First-principles data

Formula, Symmetry, System, Method, Remark, Result, measured
Ti3Ru4Ir, R-3m, -, HSE06 hybrid DFT, -, electronic DOS in a window of about ±0.2 eV centered on the Fermi energy 0.463 states/eV per atom, -
BeSnGe2P4, I-4, -, r2SCAN meta-GGA, -, electronic DOS in a window of about ±0.2 eV centered on the Fermi energy 0.468 states/eV per atom, -
antiperovskite Sr3PbO, Pm-3m, +2% biaxial strain in the (110) plane, PET-OMAD-S (machine-learned potential), -, cell volume per atom 27.7 Å^3/atom, unstrained Sr3PbO (Pm-3m): volume = 27.32 Å³/atom (diffraction)
tetragonal Ra2AuInO4, "P4/mmm, No. 123", "(110) biaxial strain, ε = +1.5%", B3PW91, -, theoretical Eg^dir 2.981 eV, -
Cr2TiNbHf2N6, C2, -, WC, doubtful: it includes the strain energy of another functional's geometry, E_f -1.58 eV/atom, -
orthorhombic RbSc2Br7, "Cmmm, No. 65", -, r2SCAN+D3(BJ)-ATM, -, lowest ω_opt(Γ) (< 0 if imaginary) 31.83 1/cm; mean high-frequency relative permittivity 4.098; n∞ (orientational average) 2.024, -
orthorhombic Ta3W5, "Cmmm, No. 65", -, HISS, -, theoretical electronic band gap 0.00 eV, -
Mg3HgO4, P4/nmm, -, DFT (PBEsol), -, elastic modulus C33 176.7 GPa; elastic modulus C44 62.24 GPa; Poisson's ratio νH in the Hill approximation 0.315; aggregate compressional wave velocity VP 5.934 km/s; polycrystalline transverse sound velocity 3.083 km/s; Debye temperature derived from elastic moduli 461.2 K, -
tetragonal HfZr2TiO8, "P-42m, No. 111", -, DFT (PBEsol), -, lowest ω_opt(Γ) (< 0 if imaginary) 118.5 1/cm; mean high-frequency relative permittivity 5.751; n∞ (orientational average) 2.398; linear birefringence (e-ray index minus o-ray index) -0.006, -
MgAg2SiS4, I-42m, -, DFT-LDA, -, theoretical electronic band gap 1.47 eV, -
Zr2Tl, I4/mmm, -, rSCAN, -, theoretical electronic band gap 0.00 eV, -
K2Cd2OSe2, C2/m, +1.5% biaxial strain in the (010) plane, HSE06 hybrid DFT, -, lowest ω_opt(Γ) (< 0 if imaginary) 60.62 1/cm, -
hexagonal ZrMoN2, "P-6, No. 174", -, r2SCAN+SOC, -, cell volume per atom 11.7 Å^3/atom, -
rhombohedral MgZnSSe, "R3m, No. 160", "(10-10) biaxial strain, ε = -1.6%", HSE06 hybrid DFT, -, theoretical Eg^dir 3.055 eV, -
tetragonal Ir3In2Al, "P4/mmm, No. 123", "(001) biaxial strain, ε = +2.4%", r2SCAN meta-GGA, -, relative change in the (001) interplanar spacing -2.733 %, -
KRbNa2ZrTe4, P2, -, HSE06 hybrid DFT, -, E_f -1.10 eV/atom, -
trigonal Ta2Os, "P-3m1, No. 164", -, r2SCAN+SOC, -, electronic DOS in a window of about ±0.2 eV centered on the Fermi energy 0.362 states/eV per atom, -
tetragonal ordered Nb0.75Ta0.25Mo, "P4/mmm, No. 123", -, PET-MAD-S 1.6 (machine-learned potential), -, bulk modulus K 158 GPa, -
monoclinic Ga2TaNbO8, "P2, No. 3", -, DFT (PBEsol), -, cell volume per atom 10.6 Å^3/atom, -
tetragonal YTaAs, "I4/mmm, No. 139", -, HSEsol, -, cell volume per atom 19.8 Å^3/atom, -
monoclinic ZrSe2I2, "C2/m, No. 12", -, MACE-MPA-0+D3(BJ) (machine-learned potential), -, E_f -1.11 eV/atom, -
rhombohedral AgBiSTe, "R3m, No. 160", at the lattice parameters of NaBiSTe, HSE06 hybrid DFT, -, theoretical Eg^dir 1.445 eV, -
Ti2WIn, P4/mmm, "+3% uniaxial strain along [110], other dimensions held", PET-OMat-S (machine-learned potential), without LO-TO splitting, highest-frequency Γ mode without LO–TO splitting 278 1/cm, -
rhombohedral Zn2Ga2O5, "R3m, No. 160", -, MACE-MPA-0 (machine-learned potential), -, lowest ω_opt(Γ) (< 0 if imaginary) 62.90 1/cm, -
tetragonal Mg4AuGa, "I422, No. 97", at the lattice parameters of Mg4CuGa, AM05, -, electronic DOS in a window of about ±0.2 eV centered on the Fermi energy 0.384 states/eV per atom, -
Si, Ia-3, -, HSE06 hybrid DFT, -, cell volume per atom 18.2 Å^3/atom, volume = 18.26 Å³/atom (diffraction)
trigonal TiSnTe4, "P3m1, No. 156", "(0001) biaxial strain, ε = +0.75%", r2SCAN+SOC, -, electronic DOS in a window of about ±0.2 eV centered on the Fermi energy 0.436 states/eV per atom, -
rhombohedral Ga6Si5, "R-3c, No. 167", at the lattice parameters of Al6Si5, PET-MAD-S 1.6 (machine-learned potential), without LO-TO splitting, highest-frequency Γ mode without LO–TO splitting 421 1/cm, -
rhombohedral ordered CaS0.5Se0.5, "R-3m, No. 166", "(0001) biaxial strain, ε = +1.5%", r2SCANh, -, theoretical Eg^dir 4.117 eV, -
trigonal WReS3Te, "P3m1, No. 156", [0001]–[1-100] shear strain: +1.12%, r2SCAN+D3(BJ), -, lowest ω_opt(Γ) (< 0 if imaginary) 20.93 1/cm, -
Sb3AlAs4, P3m1, on the lattice of In3AlAs4, PET-OMAD-S (machine-learned potential), -, lowest ω_opt(Γ) (< 0 if imaginary) -40.02 1/cm, -
tetragonal HfGeTe, "P4/nmm, No. 129", -, DFT (PBEsol), without LO-TO splitting, highest-frequency Γ mode without LO–TO splitting 212 1/cm, -